Calculated properties

As measured, TiSi2 (Cmcm) has a = 3.55, b = 13.49, c = 3.55 Å (film, X-ray diffraction, on the paper's own axes). As measured, unstrained TiSi2 (C49, Cmcm) has a density of 3.85 g/cm³ (X-ray). At the PBE level, C49 titanium disilicide (Cmcm, orthorhombic) (biaxial ε_∥ = +1.5%, (010) plane) shows an a-axis length of 3.600 Å, a b lattice parameter of 13.43 Å, a lattice constant c of 3.632 Å, a mass per unit volume of 3.935 g/cc, a mean nearest-neighbour (NN) spacing of 2.532 Å and a distance from silicon to the closest atom in its first coordination shell of 2.419 Å. According to PBEsol, SnGeSiN4 (Cm) (-1% biaxial strain in the (001) plane) has a longest N bond length in the first coordination shell of 2.130 Å and a strain component in the direction normal to (001) of 0.390 %. According to LDA, WSe3 (Pm-3m) has a bulk modulus K of 88 GPa. At the PBE level, Ti2PtNiGe2 (P-4m2) shows a m_e* of 0.95 m₀. When Al0.40In0.60N (alloy, P63mc) is measured, the optical gap is 2.3 eV (film, 298 K, apparent gap, high residual carrier concentration, optical transmittance). According to HSE06, rhombohedral Al2In3N5 (R3m, rhombohedral) (same cell size and shape as In3Ga2N5) has a computed direct band gap of 1.287 eV. At the r2SCAN level, tetragonal CoCdO2 (P-4m2, tetragonal) (remark: not the ground state; doubtful: it includes the strain energy of another functional's geometry) shows an E_f of -1.1 eV/atom. According to LDA, hexagonal Rh3MnB2C2 (P-6m2, hexagonal) (-2.4% [0001] uniaxial strain) has a DOS within ~0.2 eV of E_F of 0.286 states/eV per atom, a strain energy per atom of 1.952 meV/atom and a uniaxial stress (+ tensile, − compressive) of -2.528 GPa. At the r2SCAN level, orthorhombic TiSnMg2O6 (Pmm2, orthorhombic) shows a m_e* of 0.49 m₀. At the PBE+D3(BJ) level, monoclinic GaB5N4P2 (Cm, monoclinic) shows a mean Ga-site bond distance (CN = 3) of 1.839 Å. According to PBEsol, monoclinic PtSnS2Te2 (P2/m, monoclinic) (biaxial ε_∥ = +1.5%, (001) plane) has a b lattice parameter of 3.962 Å, a lattice constant c of 6.572 Å, a mass per unit volume of 7.130 g/cc, a mean nearest-neighbour (NN) spacing of 2.535 Å, a distance from sulfur to the closest atom in its first coordination shell of 2.390 Å and a longest S bond length in the first coordination shell of 2.665 Å. At the r2SCAN level, monoclinic ZrW3Si5 (Cm, monoclinic) shows a mean Zr-site bond distance (CN = 10) of 2.813 Å. At the PBEsol level, Cs4GaTaCl12 (R-3m) shows a direction-averaged hole mass m_h (harmonic mean) of 2.819 m₀. According to LDA, a free-standing 2D crystal of boron nitride (-2.4% uniaxial strain along the shortest lattice vector) has a lowest zone-center optical phonon frequency (negative if imaginary) of 813.6 1/cm. According to HSE06, cubic AlFeLa2O6 (Fm-3m, cubic) (at a pressure of 7.5 GPa) (remark: doubtful: the step to a band edge, which was taken from another method's bands, may not hold here) has a computed E_g of 2.1 eV. At the PBEsol level, Sc4PdGe8 (Pmm2) (at 5 GPa) shows a DOS within ~0.4 eV of E_F of 0.369 states/eV per atom. At the LDA level, orthorhombic Sn8AuNi (C222, orthorhombic) (biaxial ε_∥ = +2%, (001) plane) shows an a-axis length of 6.463 Å, a b lattice parameter of 11.57 Å, a lattice constant c of 6.273 Å, a mass per unit volume of 8.537 g/cc, a mean nearest-neighbour (NN) spacing of 2.701 Å and a distance from nickel to the closest atom in its first coordination shell of 2.681 Å. According to r2SCAN, FeMoPBi (Pm) (on the lattice of FeMoPSb) has a DOS within ~0.2 eV of E_F of 0.684 states/eV per atom, a spin polarization around the Fermi energy of -9.14 % and a largest single-site spin moment (m_max) of 1.573 Bohr magnetons. At the HSE06@PBE level, a free-standing 2D crystal of cadmium bromide (same cell size and shape as HgBr2) shows an electron affinity of 3.8 eV. According to HSE06@PBE, hexagonal AlB5N6 (P-62m, hexagonal) (-4.5% [1-100] uniaxial strain) has a computed direct band gap of 5.278 eV. According to GFN1-xTB (tight binding), trigonal Mo3WS6Se2 (P3m1, trigonal) (remark: doubtful: it relaxed to a cell whose proportions differ from the given one's by over 8%) has a volume per atom of 18 A^3/atom. At the PBE level, cubic AlNi2Ga (Fm-3m, cubic) shows a DOS within ~0.2 eV of E_F of 0.420 states/eV per atom and an average electron speed at the Fermi level of 7.226 10⁵ m/s. According to r2SCAN, WMoO6 (Cmmm) (at 15 GPa) has a volume per atom of 14 A^3/atom. At the PBEsol level, cubic SnNi4Nb (F-43m, cubic) shows a magnetization M of 0.1 Bohr magnetons per atom. At the PBE level, rhombohedral Al10MoNb (R-3, rhombohedral) (-3% [0001] uniaxial strain) shows a DOS within ~0.4 eV of E_F of 0.204 states/eV per atom. At the PBE+D3(BJ) level, trigonal Mo3WS4Se4 (P3m1, trigonal) (+1.5% [11-20] uniaxial strain) shows an a-axis length of 3.216 Å, a lattice constant c of 24.80 Å, a mass per unit volume of 6.786 g/cc, a mean nearest-neighbour (NN) spacing of 2.452 Å, a distance from molybdenum to the closest atom in its first coordination shell of 2.401 Å and a longest Mo bond length in the first coordination shell of 2.530 Å. According to rVV10, hexagonal WTaSe4 (P-6m2, hexagonal) (remark: without LO-TO splitting) has a maximum zone-center phonon frequency (no LO-TO splitting) of 278 1/cm. At the HSE06@PBE level, rhombohedral NbTaAg2O6 (R-3, rhombohedral) (+2% [0001] uniaxial strain) shows a computed E_g of 3.4 eV. At the MACE-MPA-0 (machine-learned potential) level, tetragonal CoCuNb2 (P4/mmm, tetragonal) (-1% [110] uniaxial strain) shows a strain energy per atom of 0.373 meV/atom and a uniaxial stress (+ tensile, − compressive) of -0.798 GPa. At the PBE level, monoclinic WHfO5 (Pm, monoclinic) (biaxial ε_∥ = +2%, (001) plane) shows a strain energy per atom of 9.721 meV/atom and an average in-plane normal stress (+ tensile, − compressive) of 5.449 GPa. At the PBEsol level, monoclinic Al2Ga4P3As3 (Pm, monoclinic) shows a lowest zone-center optical phonon frequency (negative if imaginary) of 61.80 1/cm. According to r2SCAN, AuSi2N3 (Cmc21) (+2.4% biaxial strain in the (100) plane) has a longest Si bond length in the first coordination shell of 1.809 Å and a strain component in the direction normal to (100) of -1.352 %. According to PBEsol, CsCl-type lithium auride (Pm-3m, cubic) (biaxial ε_∥ = +2%, (111) plane) has a volume per atom of 15 A^3/atom.